MS2 predicts that C-type scandium(III) oxide has a lattice constant a of 9.835 Å. When Sc2O3 (Ia-3) is measured, a = 9.845 Å (cubic).
optB88-vdW gives hexagonal zirconium(III) chloride [P6_3/mcm, hexagonal] a lattice constant a of 6.345 Å and a lattice constant c of 6.048 Å. Experimentally, it has a = 6.384, c = 6.134 Å (powder, Guinier X-ray diffraction).
LAK predicts that NaI [Fm-3m] has a lattice constant a of 6.475 Å. Experiment gives it a = 6.462 Å (NaCl structure).
optB86b-vdW predicts that AlB2-type vanadium diboride has a lattice constant a of 2.991 Å and a lattice constant c of 3.019 Å. In the lab, VB2 (P6/mmm) shows a = 2.998, c = 3.055 Å (C32 (AlB2 type)).